First-principles data

Formula  Symmetry  Case  Theory  Remark  Mean atomic volume [Å³/atom]  observed
InFeIr2  No. 225  -  MACE-MPA-0 (machine-learned potential)  -  16  -
CsAuBr2  No. 129  -  GGA-PBEsol  doubtful  34  -
Cu4CdHgBr8  No. 38  -  LDA  -  24  -
Gd2CN2O2  No. 164  -  PET-OMat-S (machine-learned potential)  -  15  -
Zr2FeIn3  No. 194  -  GGA-PBEsol  not the ground state  20  -
Co5Si6  Immm  -  HSEsol  -  11  -
Mg4Ag2Au4InGa  P2/m  -  HSE06  -  18  -
Sr2Se3  No. 2  -  AM05  -  30  -
WMoN2  No. 187  -  PET-OMat-S (machine-learned potential)  -  10  -
NbV2P  No. 63  -  r²SCAN  -  14  -
CaHfN2  No. 141  -  r²SCAN  -  13  -
AuRh7  No. 225  uniaxial strain ∥ [110]: +2.4%  SevenNet-0 (machine-learned potential)  -  15  -
Sc3O4Br  No. 123  -  GGA-PBEsol  -  14  -
Fe4Co3Mn  No. 139  -  MACE-MPA-0 (machine-learned potential)  -  12  -
KTlCl4  No. 88  +4.5% (100) biaxial strain  GGA-PBEsol  -  31  unstrained KTlCl4 (I41/a): volume 30.33 Å³/atom (diffraction)
TaRhCoZn  No. 216  -  r²SCAN  -  14  -